Compound, Symmetry, experimental value, Method, Result
VLa7O7Se5, #63, -, r2SCAN, K/μ 2.17; speed of longitudinal sound waves 4.51 km/s; shear wave velocity 2.41 km/s; mean sound velocity v_m 2.69 km/s; Debye temperature θ_D 291 K; minimum lattice thermal conductivity κ_min 0.69 W/m·K
AcYO2S, #99, -, r2SCAN, energy above hull (E_hull) 42 meV atom⁻¹; cohesive energy 6.68 eV per atom; D_calc 5.87 g/cm3; spin-orbit-corrected formation energy per atom -3.420 eV per atom
YbSi3, I4/mmm, "volume = 17.10 Å³/atom (293 K, diffraction)", r2SCAN, mean atomic volume 17.0 Å3/atom
strontium silver telluride SrAg5Te4, #71, -, r²SCAN+rVV10, CIE 1976 lightness 58; color coordinate a* 1; b* value -7; colour coordinate C* (CIELAB) 7
ZrNiAl-type SnAgEr, -, -, r2SCAN, "absorption cross section per particle volume (C_abs/V) for a small sphere immersed in water, 400 to 700 nm 11 μm²/μm³; absorption cross section per particle volume (C_abs/V) for a small sphere immersed in water, 700 to 1350 nm 3.9 μm²/μm³"
potassium thallium niobium bromide K2TlNbBr8, #2, -, r²SCAN+rVV10, calculated minimum vertical band gap in the presence of SOC 0.72 eV
cubic HfCaF6, -, -, r2SCAN, average Bader volume of Ca 12.0 Å³; average Bader volume of Hf 9.8 Å³; average Bader volume of F 17.8 Å³
La3SiTe2, Fddd, -, r²SCAN+rVV10, electronic density of states at the Fermi level N(E_F) 0.38 per eV per atom
cadmium platinum oxide Cd2PtO4, #55, -, r²SCAN shifted to the HSE06 gap, real part of the refractive index for E ∥ a at 589 nm 2.49; refractive index for 589 nm light polarised parallel to the b-axis 2.42; refractive index along the c axis at 589 nm 2.54
La-Rh-Zn compound LaRh3Zn2, #191, -, r2SCAN, reflectivity at 450 nm 50 %; reflectivity at 550 nm 60 %; reflectivity at 633 nm 62 %; reflectivity at 650 nm 63 %
Sc-Hf-Rh compound Sc5HfRh4, #123, -, r2SCAN, magnetization M 0.00 μB per atom
MnMoO3(SeO3)·H2O, #2, -, r²SCAN+U, stiffness matrix element C11 103 GPa; stiffness matrix element C12 38.1 GPa; stiffness matrix element C13 44.4 GPa; stiffness matrix element C22 86.3 GPa; stiffness matrix element C23 37.7 GPa; stiffness matrix element C33 97.3 GPa
lanthanum rhodium telluride LaRhTe, #156, -, r2SCAN, electric field gradient (EFG) V_zz at lanthanum nuclei -0.83 ×10²¹ V/m²; EFG asymmetry (La) 0.00; unsigned quadrupole coupling constant (QCC) of La 4.12 MHz; max. NQR freq. (La) 0.883 MHz; electric field gradient (EFG) V_zz at rhodium nuclei 14.0 ×10²¹ V/m²; EFG asymmetry (Rh) 0.00
WRh3Pt, P-1, -, r2SCAN, average interband dielectric loss factor ε″ over the 800–2500 nm band 87
beryllium gallium telluride BeGa2Te4, #82, -, r²SCAN+rVV10, "m*_DOS (electrons) 0.57 m₀; N_c at 300 K 1.1e+19 per cm³; spacing of the two lowest CBs 0.09 eV; hole effective mass m_h* 0.44 m₀; m*_DOS,h 1.2 m₀; hole effective density of states (Nv) at 300 K 3.5e+19 per cm³"
Fe-Ir compound FeIr2, #164, -, r2SCAN, CIE 1976 lightness 87; color coordinate a* 2; b* value 3; colour coordinate C* (CIELAB) 4
lithium thallium tin bromide LiTlSn2Br6, #146, -, r²SCAN+rVV10, calculated minimum vertical band gap in the presence of SOC 1.88 eV
barium zinc neptunium oxide BaZnNpO5, #15, -, r²SCAN shifted to the HSE06 gap, refractive index at 589 nm at 17° to the c axis 2.00; refractive index for 589 nm light polarised parallel to the b-axis 2.07; refractive index for 589 nm light polarised at an angle of 41° to the a-axis 2.10
Sc-Pd-Zn-Al compound ScPd2ZnAl2, #164, -, r2SCAN, ΔE_f -0.69 eV per atom
BaNiP2O8, #147, -, r²SCAN+U, mean atomic volume 12.3 Å3/atom
La-Rh-Ga compound La3Rh3Ga, #63, -, r2SCAN, ΔE_f -0.80 eV per atom
Hf3Ni2AuZn3, P-62m, -, r2SCAN, closest Ni–Zn contact distance 2.54 Å; closest Au–Zn contact distance 2.59 Å; closest Hf–Ni contact distance 2.71 Å
Ga4GeS7, Pc, -, r2SCAN, electric field gradient (EFG) V_zz at germanium nuclei -8.67 ×10²¹ V/m²; EFG asymmetry (Ge) 0.60; unsigned quadrupole coupling constant (QCC) of Ge 41.1 MHz; max. NQR freq. (Ge) 6.65 MHz
IrRb2Br4F2, #139, -, r²SCAN+rVV10, magnetization M 0.11 μB per atom